Simulation summary

## rock salt zinc telluride
PET-MAD-S 1.6 (machine-learned potential) results
energy relative to the P63/mmc structure: 103.8 meV/atom

## ClCoLaNb2O7 in P4/mmm, No. 123
DFT (r2SCAN) results
density: 4.995 g/cm³
mean distance to the nearest neighbour: 2.050 Å
lattice constant a: 3.857 Å
lattice constant c: 11.87 Å
mean distance from the Co site to its 2 nearest neighbours: 1.860 Å
expt.: a = 3.908, c = 11.63 Å (295 K, powder X-ray diffraction)